{"formula": "4H-ZnS", "sg": "P63mc", "case": "+3.6% biaxial strain in the (0001) plane", "xc": "LDA", "mean atomic volume [A^3/atom]": 20, "measured": "unstrained ZnS (4-layer polytype, P63mc): volume 19.81 Å³/atom (diffraction)"}
{"formula": "InGa2N2As", "sg": "P3m1", "xc": "PBEsol", "mean atomic volume [A^3/atom]": 16}
{"formula": "LiYPdSi", "sg": "F-43m", "xc": "AM05", "mean atomic volume [A^3/atom]": 16}
{"formula": "copper nitride (Cu3N)", "sg": "Pm-3m, cubic", "case": "biaxial ε∥ = +1.6%, (110) plane", "xc": "r2SCAN", "mean atomic volume [A^3/atom]": 14, "measured": "unstrained Cu3N (Pm-3m): volume 13.87 Å³/atom (diffraction)"}
{"formula": "RuAl", "sg": "Cmme", "xc": "WC", "mean atomic volume [A^3/atom]": 14, "measured": "RuAl (Pm-3m): volume 13.39 Å³/atom (diffraction)"}
{"formula": "HfTiGe2Te2", "sg": "P4mm", "xc": "rMS-RPBEl", "mean atomic volume [A^3/atom]": 20}
{"formula": "Ag6BiSb (silver bismuth antimonide)", "sg": "Pmm2, orthorhombic", "xc": "MACE-MPA-0 (machine-learned potential)", "mean atomic volume [A^3/atom]": 21}
{"formula": "Sc-Ru-Ir compound Sc3Ru2Ir", "sg": "P4/mmm, tetragonal", "xc": "HSE06", "mean atomic volume [A^3/atom]": 16}
{"formula": "nickel trialuminide (NiAl3)", "sg": "C2/m, monoclinic", "case": "uniaxial [100] strain of +2%", "xc": "MEAM (force field)", "mean atomic volume [A^3/atom]": 14}
{"formula": "CaSnF6", "sg": "Fm-3m", "xc": "r2SCAN+rVV10+SOC", "mean atomic volume [A^3/atom]": 19}
{"formula": "In2GaAsBi2", "sg": "I-4m2", "xc": "optB86b-vdW", "mean atomic volume [A^3/atom]": 33}
{"formula": "CsY2TlS4 (cesium yttrium thallium sulfide)", "sg": "P-6m2, hexagonal", "xc": "r2SCAN", "mean atomic volume [A^3/atom]": 28}
{"formula": "Pt2S8Se2Sn3", "sg": "P3m1, trigonal", "xc": "r2SCAN+D3(BJ)", "mean atomic volume [A^3/atom]": 22}
{"formula": "AgCuIn2Te4", "sg": "I-4", "case": "at 3 GPa", "xc": "PBEsol", "mean atomic volume [A^3/atom]": 30}
{"formula": "Pb2SnS3 (lead tin sulfide)", "sg": "Immm, orthorhombic", "case": "biaxial ε∥ = +1%, (010) plane", "xc": "HSE12s", "mean atomic volume [A^3/atom]": 26}
{"formula": "V-Cu compound VCu3", "sg": "Pm-3m, cubic", "xc": "LDA", "mean atomic volume [A^3/atom]": 12}